- Sr23MnZr4O32 (Amm2): a learned potential, on a structure that the potential relaxed and DFT didn't mean atomic volume of the structure optimised with a machine-learned potential and not with DFT 17.00 Å^3/atom, MLFF formation energy E_form of the MLFF-optimised structure without DFT re-optimisation -3.205 eV per atom, energy relative to competing phases from a machine-learning potential, on a geometry optimized with the potential but not with DFT 39 meV/atom
- Zr2O (P42/mnm): a learned potential, on a structure that the potential relaxed and DFT didn't mean atomic volume of the structure optimised with a machine-learned potential and not with DFT 15.71 Å^3/atom, MLFF formation energy E_form of the MLFF-optimised structure without DFT re-optimisation -1.947 eV per atom, energy relative to competing phases from a machine-learning potential, on a geometry optimized with the potential but not with DFT 62 meV/atom
- HfZr2N4 (Pnma): a learned potential, on a structure that the potential relaxed and DFT didn't mean atomic volume of the structure optimised with a machine-learned potential and not with DFT 11.99 Å^3/atom, MLFF formation energy E_form of the MLFF-optimised structure without DFT re-optimisation -1.718 eV per atom, energy relative to competing phases from a machine-learning potential, on a geometry optimized with the potential but not with DFT 10 meV/atom
- CoAs (F-43m): a learned potential, on a structure that the potential relaxed and DFT didn't mean atomic volume of the structure optimised with a machine-learned potential and not with DFT 17.76 Å^3/atom, MLFF formation energy E_form of the MLFF-optimised structure without DFT re-optimisation 0.181 eV per atom, energy relative to competing phases from a machine-learning potential, on a geometry optimized with the potential but not with DFT 519 meV/atom; vs experimental value: CoAs (Cmcm): volume 13.43 Å³/atom (diffraction); CoAs (CoP type, Pnma): formation enthalpy -13.6 kcal/mol (298 K)
- ZrTa3B4 (Pm-3m): a learned potential, on a structure that the potential relaxed and DFT didn't mean atomic volume of the structure optimised with a machine-learned potential and not with DFT 12.43 Å^3/atom, MLFF formation energy E_form of the MLFF-optimised structure without DFT re-optimisation -0.646 eV per atom, energy relative to competing phases from a machine-learning potential, on a geometry optimized with the potential but not with DFT 209 meV/atom
- Li9Sc26Ru18 (P4mm): a learned potential, on a structure that the potential relaxed and DFT didn't mean atomic volume of the structure optimised with a machine-learned potential and not with DFT 18.51 Å^3/atom, MLFF formation energy E_form of the MLFF-optimised structure without DFT re-optimisation -0.357 eV per atom, energy relative to competing phases from a machine-learning potential, on a geometry optimized with the potential but not with DFT 89 meV/atom